crystal; symmetry; system; functional; remark; result; measured
Fe3Au8; C2/m; -; GGA-PBEsol; -; "DOS near EF (about ±0.4 eV) 0.845 states/eV per atom; spin polarisation near the Fermi level -66.29 %; isotropic shear modulus μ (Hill approximation) 35.36 GPa; Hill-averaged Young's modulus 99.25 GPa; largest single-site spin moment (m_max) 3.143 μ_B; Poisson's ratio νH in the Hill approximation 0.403"; -
stannite HgCu2GeS4; I-42m; -1% biaxial strain in the (110) plane; HSE; -; computed electronic band gap 1.17 eV; unstrained HgCu2GeS4 (high-temperature orthorhombic, Pmn21): band gap 1.6 eV
Sr3Zn4Si2; C2/m; -; SevenNet-0 (machine-learned potential); without LO-TO splitting; maximum zone-center phonon frequency (no LO-TO splitting) 245 1/cm; -
tetragonal U2NBiS2; P-4m2; -; SevenNet-0 (machine-learned potential); without LO-TO splitting; maximum zone-center phonon frequency (no LO-TO splitting) 274 1/cm; -
tetragonal BGO; I4/mmm; +4.5% uniaxial strain along [110]; PBEsol+D3(BJ); -; computed Eg^dir 1.452 eV; unstrained Bi4Ge3O12 (eulytite, I-43d): band gap 4.1 eV (298 K, approximate value)
tetragonal TiCdK2O4; I-4; +2.25% shear strain between [001] and [110]; HSE; doubtful: it relaxed to a cell whose proportions differ from the given one's by over 8%; CBM effective mass 0.65 m_0; -
rhombohedral CoTa; R-3m; -; HSE; doubtful; E_f 0.12 eV atom⁻¹; -
Li2HfZr3N6; Cm; -; HSE; -; computed Eg^dir 2.900 eV; -
In3Ga3P5As; P3m1; +2% uniaxial strain along [1-100]; optB88-vdW; -; computed Eg^dir 0.416 eV; -
trigonal AlGa2BP3Sb; P3m1; -0.75% biaxial strain in the (0001) plane; r²SCAN; -; volume per atom 19.8 Å³/atom; -
cubic IrLaSi; P2_13; -; OFR2; -; volume per atom 21.6 Å³/atom; volume 21.47 Å³/atom (diffraction)
Ag3AuCd2O8; P-1; -2.4% biaxial strain in the (010) plane; GGA-PBEsol; doubtful; CBM effective mass 1.16 m_0; -
ScGe2; Cmcm; -2.4% biaxial strain in the (001) plane, other dimensions held; HISS; -; "DOS near EF (about ±0.2 eV) 0.271 states/eV per atom; E(ε) − E(0) 13.70 meV atom⁻¹; average in-plane stress (tensile positive) -5.435 GPa"; -
Cd2ZnSSe2; Cmc21; -; r²SCANh; -; computed electronic band gap 2.04 eV; -
tetragonal Al4Co3; I4/mmm; -; HSE; -; volume per atom 12.8 Å³/atom; -
cubic FeKO3; Pm-3m; -; HSE; -; "largest single-site spin moment (m_max) 3.403 μ_B; Poisson's ratio νH in the Hill approximation 0.212; longitudinal wave velocity of the polycrystalline aggregate 7.438 km s⁻¹; transverse elastic wave velocity in the polycrystal 4.495 km s⁻¹; Debye temperature from elastic wave velocities 661.1 K"; -